Crystal & Symmetry & System & Functional & Result & expt. \\
\hline
rhombohedral Hf5C2N3 & R-3m & - & DFT-PBE & lattice parameter along the a axis 3.250 Å; lattice parameter c 39.74 Å; theoretical density 13.14 g/cm³; avg. NN distance rNN 2.281 Å; closest atom–atom distance 2.268 Å & - \\
rocksalt vanadium carbide & - & - & DFT (r2SCAN) & lattice parameter along the a axis 4.148 Å; theoretical density 5.858 g/cm³; avg. NN distance rNN 2.074 Å; closest atom–atom distance 2.074 Å & a = 4.18 Å (NaCl type), density = 5.71 g/cm³ (cubic, theoretical density) \\
trigonal tellurium & P3_121 & substitutional Sb atom (SbTe), doped with 1.85% antimony & DFT-PBEsol & lattice parameter along the a axis 4.330 Å; lattice parameter c 5.910 Å; average distance from the dopant site to its 2 nearest neighbors 2.921 Å; volumetric strain based on volume per atom -0.192 % & - \\
cubic Mg2PbO4 & Fd-3m & - & DFT-PBE & lattice parameter along the a axis 8.840 Å; theoretical density 6.150 g/cm³; avg. NN distance rNN 2.105 Å; average distance from Pb to its 4 nearest neighbors 2.105 Å & - \\
HfNbC2 & P3m1 & P substituting for C, 1 in 18 & DFT-PBE & lattice parameter along the a axis 3.243 Å; lattice parameter c 5.330 Å; average distance from the dopant site to its 8 nearest neighbors 2.461 Å; volumetric strain based on volume per atom 2.507 % & - \\
trigonal ordered MgSe0.25Te0.75 & P3m1 & - & DFT-PBE & lattice parameter along the a axis 4.521 Å; lattice parameter c 14.68 Å; theoretical density 3.572 g/cm³; avg. NN distance rNN 2.728 Å; closest atom–atom distance 2.591 Å & - \\
trigonal Mg3H4O5 & P-3m1 & - & PBE+D3(BJ) & lattice parameter along the a axis 3.090 Å; lattice parameter c 11.88 Å & - \\
rhombohedral ordered PbS0.5Te0.5 & R-3m & P atom occupying a S lattice site (PS), 1 out of 7 & DFT-PBEsol & lattice parameter along the a axis 4.341 Å; lattice parameter c 21.41 Å; average distance from the dopant site to its 6 nearest neighbors 2.897 Å; volumetric strain based on volume per atom -1.090 % & - \\
tetragonal ordered Sn0.25Si0.75 & P-4m2 & - & DFT-PBEsol & lattice parameter along the a axis 4.027 Å; lattice parameter c 5.732 Å & - \\
trigonal WMoSeTe3 & P3m1 & Br atom occupying a Se lattice site (BrSe), 1 out of 4 & rev-vdW-DF2 & lattice parameter along the a axis 3.487 Å; lattice parameter c 13.84 Å; average distance from the dopant site to its 3 nearest neighbors 2.658 Å; volumetric strain based on volume per atom 0.777 % & - \\
Ag3Cl2Br & Immm & - & DFT-PBE & lattice parameter along the a axis 4.020 Å; lattice constant b 5.698 Å; lattice parameter c 12.04 Å; theoretical density 5.714 g/cm³; avg. NN distance rNN 2.800 Å; closest atom–atom distance 2.776 Å & - \\
thortveitite-type scandium disilicate & - & - & DFT-PBE & lattice parameter along the a axis 6.555 Å; lattice constant b 8.589 Å; lattice parameter c 4.748 Å & a = 6.505, b = 8.501, c = 4.68 Å (295 K, powder X-ray diffraction, on the paper's own axes) \\